DFT results

DFT-LDA run on anatase-type SnO2 (I41/amd), +1% uniaxial strain along [001] (remark: without LO-TO splitting) finished: highest zone-center phonon frequency = 750 cm-1; vs measured: unstrained SnO2 (rutile, P42/mnm): highest zone-centre phonon 782 cm⁻¹ (single crystal, B2g, Raman active)
MACE-MPA-0 (machine-learned potential) run on Ti₂NbO₆ (P3̄m1) (remark: without LO-TO splitting) finished: highest zone-center phonon frequency = 510 cm-1
SevenNet-0+D3(BJ) (machine-learned potential) run on LiK₅S₆ (Amm2) (remark: doubtful: it relaxed to a cell whose proportions differ from the given one's by over 8%; without LO-TO splitting) finished: highest zone-center phonon frequency = 483 cm-1
PET-OMat-S (machine-learned potential) run on Ti2NbVO8 (Immm) (remark: without LO-TO splitting) finished: highest zone-center phonon frequency = 773 cm-1
DFT (PBE) run on NbLiS₃ (R3c) (remark: without LO-TO splitting) finished: highest zone-center phonon frequency = 437 cm-1
PBE+D3 run on cuprite Cu₂O, -1.5% uniaxial strain parallel to [111] (remark: without LO-TO splitting) finished: highest zone-center phonon frequency = 629 cm-1; vs measured: unstrained Cu2O (cuprite, Pn-3m): highest zone-centre phonon 605 cm⁻¹ (single crystal, infrared reflectance with Kramers-Kronig transformation)
DFT (PBE) run on C, two-dimensional structure (remark: without LO-TO splitting) finished: highest zone-center phonon frequency = 1563 cm-1
PBE+D3(BJ) run on Bi₂Te₃ (R3̄m), biaxial ε∥ = -0.8%, (0001) plane (remark: without LO-TO splitting) finished: highest zone-center phonon frequency = 142 cm-1; vs measured: unstrained Bi2Te3 (R-3m): highest zone-centre phonon 137.6 cm⁻¹ (4 K, Raman scattering)
MACE-MPA-0 (machine-learned potential) run on CSi₃ (P4̄m2) (remark: doubtful: it relaxed to a cell whose proportions differ from the given one's by over 8%; without LO-TO splitting) finished: highest zone-center phonon frequency = 538 cm-1
r2SCAN meta-GGA run on Ni₂AsBr (P4̄m2) (remark: without LO-TO splitting) finished: highest zone-center phonon frequency = 328 cm-1
DFT (PBEsol) run on ordered In₀.₅Ga₀.₅P (P3m1), biaxial ε∥ = -0.8%, (0001) plane (remark: without LO-TO splitting) finished: highest zone-center phonon frequency = 356 cm-1; vs measured: unstrained In0.5Ga0.5P (alloy, F-43m): highest zone-centre phonon 372 cm⁻¹ (infrared transmission)
PET-OMat-S (machine-learned potential) run on NbHf₂TiO₈ (Cmm2) (remark: without LO-TO splitting) finished: highest zone-center phonon frequency = 724 cm-1